Simulation summary

formula  space group  case  theory  remark  result  lab value
Sn2SSe  Pmm2, #25  +1% isotropic strain within the (001) plane  GGA-PBE  -  longest Sn bond length in the first coordination shell 3.240 angstrom; perpendicular strain ε⊥ along the (001) normal -0.800 %  -
MoSSe  P-6m2, #187  -  PBE+D3(BJ)  doubtful  lattice constant c 12.40 angstrom  -
hexagonal sodium antimonide  P63/mmc, #194  -1.5% isotropic strain within the (0001) plane  GGA-PBEsol  -  perpendicular strain ε⊥ along the (0001) normal 0.312 %  -
thallium hexafluoroarsenate (TlAsF6)  R-3, #148  -  GGA-PBEsol  -  V/N 15 Å³ per atom  -
Mn2CoNiSb2  R3m, #160  -  MACE-MPA-0 (machine-learned potential)  without LO-TO splitting  top zone-centre optical mode 223 1/cm  -
NbSF2  P4/mmm  -  GGA-PBEsol  -  lattice constant a 4.052 angstrom; lattice constant c 4.677 angstrom; theoretical density 3.525 g/cc; average nearest-neighbor distance 2.104 angstrom  -
ZrPtGe2  Pmc21, #26  -  PET-OMat-S (machine-learned potential)  -  G_Hill 35.77 GPa; Young's modulus (Voigt–Reuss–Hill average) 97.50 GPa; Poisson's ratio (Hill) 0.363; polycrystalline longitudinal elastic wave velocity vl 4.124 km/s; S-wave velocity of the polycrystalline material 1.914 km/s; Debye temperature from elastic constants 243.3 K  -
GeSiO3  Amm2  -  GGA-PBE  -  electron band mass 0.57 mₑ  -
ZrHfS4  P4/mmm, #123  -  GGA-PBEsol  -  theoretical density 5.623 g/cc; average nearest-neighbor distance 2.667 angstrom; lattice constant a 4.364 angstrom; lattice constant c 6.171 angstrom; ⟨d⟩ from the S site to its 4 NNs 2.672 angstrom  -
Heusler TiFe2Sn  Fm-3m, #225  -0.5% isotropic strain within the (001) plane  GGA-PBEsol  -  V/N 13 Å³ per atom  unstrained TiFe2Sn (Fm-3m): volume = 13.96 Å³/atom (diffraction)
Ge4S7Se  R3m, #160  -  SevenNet-l3i5 (machine-learned potential)  without LO-TO splitting  top zone-centre optical mode 320 1/cm  -
Co2Ni2Al3  R-3m, #166  +1.2% isotropic strain within the (0001) plane  GGA-PBE  -  magnetization M 0.4 μ_B/atom  -
ScTaP2  P3m1  -  GGA-PBEsol  -  enthalpy of formation -1.1 eV atom⁻¹  -
SiGe  Imm2, #44  -  Tersoff (force field)  without LO-TO splitting  top zone-centre optical mode 515 1/cm  Si0.5Ge0.5 (diamond-type random alloy, Fd-3m): highest zone-centre phonon = 490 cm⁻¹ (film, 300 K, Raman scattering)
NaLiBi2O6  R32  -  GGA-PBEsol  -  V/N 13 Å³ per atom  -
Pb6SnSe7  I4/mmm, #139  -2% strain applied along the [001] axis  GGA-PBE  -  E(ε) − E(0) 4.653 meV per atom; σ (uniaxial, tension positive) -2.604 GPa  -
CdCl2-type cobalt dichloride  -  -  rev-vdW-DF2  -  lowest ω_opt(Γ) (< 0 if imaginary) 158.6 1/cm  -
LiLa4AuO8  Cmmm, #65  +3% strain applied along the [001] axis  GGA-PBEsol  -  V/N 15 Å³ per atom  unstrained LiLa4AuO8 (Cmmm): volume = 14.80 Å³/atom (diffraction)
kieserite-type H2CoSeO5  -  -1% isotropic strain within the (001) plane  GGA-PBE  -  longest H bond length in the first coordination shell 1.001 angstrom; perpendicular strain ε⊥ along the (001) normal 0.679 %  -
NiO  Fm-3m  +1.6% biaxial strain in the (110) plane  LDA  not the ground state  DOS within ~0.2 eV of EF 1.015 states/eV per atom; mean Fermi speed 3.927 10⁵ m/s; largest local magnetic moment (spin contribution) 0.000 Bohr magnetons  unstrained NiO (Fm-3m): ordered moment = 1.9 μB (for Ni)
AlGa3P4  R3m, #160  -  GGA-PBEsol  -  electron band mass 0.33 mₑ  -
Nb3WO8  C2/m  -  r²SCAN  -  V/N 12 Å³ per atom  -
GST124 (GeSb2Te4)  I-4m2, #119  -  optB88-vdW  doubtful: it includes the strain energy of another functional's geometry  energy per atom referenced to the R-3m structure 3.98 meV per atom  -
PtO2  -  sheet, +1.6% biaxial strain in its plane  LDA  -  calculated band-gap energy 1.5 eV  -
Mg2Cd2HgS5  P3m1, #156  -  GGA-PBE  -  enthalpy of formation -0.8 eV atom⁻¹  -
Ba2TiSnO6  P4/mmm, #123  -0.75% isotropic strain within the (001) plane  rigid-ion Morse (force field)  -  V/N 13 Å³ per atom  -
WMoFeB2  Cmmm, #65  -  GGA-PBEsol  -  lattice constant a 8.063 angstrom; length of lattice vector b 8.075 angstrom; lattice constant c 3.150 angstrom; theoretical density 11.57 g/cc; average nearest-neighbor distance 2.117 angstrom  -
LaCuS2  P21/c, #14  -2% strain applied along the [010] axis  MS2  -  calculated band-gap energy 1.5 eV  -
Cd2BeS2Se  Imm2, #44  -  GGA-PBEsol  without LO-TO splitting  top zone-centre optical mode 550 1/cm  -
CdZn3Se3Te  Cm  -3.6% uniaxial strain along [010], other dimensions held  GGA-PBEsol  -  average nearest-neighbor distance 2.472 angstrom; minimum first-shell coordination distance d_min of Se 2.429 angstrom; longest Se bond length in the first coordination shell 2.582 angstrom  -
MoCu5  R-3c, #167  -  LDA  -  lattice constant a 4.412 angstrom; lattice constant c 25.24 angstrom; theoretical density 9.684 g/cc; average nearest-neighbor distance 2.516 angstrom; minimum first-shell coordination distance d_min of Cu 2.488 angstrom; longest Cu bond length in the first coordination shell 2.581 angstrom  -
Co3NiSi8  Pmmm  -  GFN1-xTB (tight binding)  -  V/N 14 Å³ per atom  -